Simulation summary

DFT-PBEsol gives Ba2Mn3Sb2O2 in I4/mmm a lattice parameter a of 4.051 Å, a c of 21.25 Å, a calculated density of 6.809 g cm⁻³ and a ⟨dNN⟩ of 2.422 Å. Experimentally, it has a = 4.367 Å.
DFT-PBEsol gives the rubidium cesium niobium oxide Rb2CsNbO4 in Fmm2 a lattice parameter a of 8.714 Å, a unit-cell parameter b of 8.716 Å, a c of 10.29 Å, a calculated density of 3.917 g cm⁻³ and a ⟨dNN⟩ of 2.217 Å.
DFT (r2SCAN) predicts that Hf7AlC2N2 in Pmm2 (+1.5% biaxial strain in the (001) plane) has a lattice parameter a of 3.316 Å, a unit-cell parameter b of 7.699 Å, a c of 7.310 Å, a calculated density of 11.82 g cm⁻³, a ⟨dNN⟩ of 2.190 Å and a minimum distance from Al to its nearest neighbors of 2.010 Å.
DFT (r2SCAN) predicts that Hf2N in I41/amd (+0.8% uniaxial strain along [110]) has a lattice parameter a of 4.455 Å, a c of 9.354 Å, a calculated density of 13.27 g cm⁻³, a ⟨dNN⟩ of 2.207 Å, a minimum distance from Hf to its nearest neighbors of 2.207 Å and a first-shell Hf bond distance (max.) of 2.231 Å.
DFT-PBEsol predicts that ordered In0.5Al0.5P0.5As0.5 in Pmm2 has a lattice parameter a of 4.068 Å, a unit-cell parameter b of 4.094 Å, a c of 5.771 Å, a calculated density of 4.280 g cm⁻³, a ⟨dNN⟩ of 2.451 Å and a minimum distance from P to its nearest neighbors of 2.400 Å.
DFT (r2SCAN) predicts that the Ti-Ir-Cu-In compound TiIrCuIn in F-43m (-0.8% isotropic strain within the (111) plane) has a lattice parameter a of 6.274 Å, a calculated density of 11.26 g cm⁻³, a ⟨dNN⟩ of 2.702 Å, a minimum distance from Cu to its nearest neighbors of 2.704 Å, a first-shell Cu bond distance (max.) of 2.754 Å and an ε⊥ (normal to the (111) plane) of 0.868 %.
DFT-PBEsol predicts that the Cr-Pd-Pt compound Cr2Pd3Pt3 in Fmmm (spin-paired calculation) has a lattice parameter a of 7.612 Å, a unit-cell parameter b of 7.672 Å, a c of 7.639 Å, a calculated density of 15.02 g cm⁻³ and a ⟨dNN⟩ of 2.696 Å.
DFT (r2SCAN) gives andalusite (Al2O5Si) (under 16 GPa) a lattice parameter a of 7.489 Å, a unit-cell parameter b of 7.692 Å, a c of 5.450 Å, a calculated density of 3.428 g cm⁻³, a ⟨dNN⟩ of 1.672 Å and a minimum distance from Al to its nearest neighbors of 1.770 Å. Measurements on Al2O5Si (andalusite, Pnnm) at ambient pressure find a density of 3.2 g/cm³. Measurements on Al2O5Si (Pnnm) find a = 7.798, b = 7.903, c = 5.557 Å (298 K, diffraction, on the paper's own axes).
hybrid DFT (HSE06) gives Mg3Hg2SeTe4 in R3m (+1% biaxial strain in the (0001) plane) a lattice parameter a of 4.585 Å, a c of 54.89 Å, a calculated density of 5.302 g cm⁻³, a ⟨dNN⟩ of 2.771 Å, a minimum distance from Mg to its nearest neighbors of 2.710 Å and a first-shell Mg bond distance (max.) of 2.811 Å.
DFT-PBEsol predicts that the Mn-Ni compound Mn2Ni3 in R-3m has a lattice parameter a of 2.439 Å, a c of 30.01 Å, a calculated density of 9.211 g cm⁻³, a ⟨dNN⟩ of 2.417 Å, a minimum distance from Mn to its nearest neighbors of 2.383 Å and a first-shell Mn bond distance (max.) of 2.461 Å.
r2SCAN+D3(BJ) predicts that C16H10HgN4O2 in P-1 has a lattice parameter a of 4.577 Å, a unit-cell parameter b of 7.325 Å, a c of 10.73 Å, a calculated density of 2.418 g cm⁻³, a ⟨dNN⟩ of 1.197 Å and a minimum distance from C to its nearest neighbors of 1.082 Å. In the lab, it shows a = 4.555, b = 7.537, c = 10.635 Å (single crystal, 85 K, single-crystal X-ray diffraction, on the paper's own axes).
r2SCAN+D3(BJ) gives AsSe2 in C2/m (at 4 GPa) a lattice parameter a of 14.51 Å, a unit-cell parameter b of 3.775 Å, a c of 5.433 Å, a calculated density of 5.697 g cm⁻³, a ⟨dNN⟩ of 2.372 Å and a minimum distance from Se to its nearest neighbors of 2.366 Å.
DFT (r2SCAN) gives the Pt-Al compound Pt2Al in Pnma (+0.5% isotropic strain within the (100) plane) a lattice parameter a of 5.387 Å, a unit-cell parameter b of 4.096 Å, a c of 7.981 Å, a calculated density of 15.73 g cm⁻³, a ⟨dNN⟩ of 2.549 Å and a minimum distance from Al to its nearest neighbors of 2.544 Å.
DFT-PBEsol gives Ga2GeN4Zn in I-42m a lattice parameter a of 4.519 Å, a c of 8.876 Å, a calculated density of 6.109 g cm⁻³ and a ⟨dNN⟩ of 1.907 Å.
DFT (r2SCAN) predicts that stannic oxide in Pbca has a lattice parameter a of 5.494 Å, a unit-cell parameter b of 9.646 Å, a c of 5.747 Å, a calculated density of 6.574 g cm⁻³, a ⟨dNN⟩ of 2.048 Å and a shortest Sn nearest-neighbor distance of 2.040 Å. Measurements on SnO2 (tetragonal, P42/mnm) find a density of 6.85 g/cm³ (298 K).
HSE06+D3 gives La2STe2 in R-3m a lattice parameter a of 4.470 Å, a c of 30.92 Å, a calculated density of 5.260 g cm⁻³, a ⟨dNN⟩ of 3.090 Å, a minimum distance from La to its nearest neighbors of 3.080 Å and a first-shell La bond distance (max.) of 3.128 Å.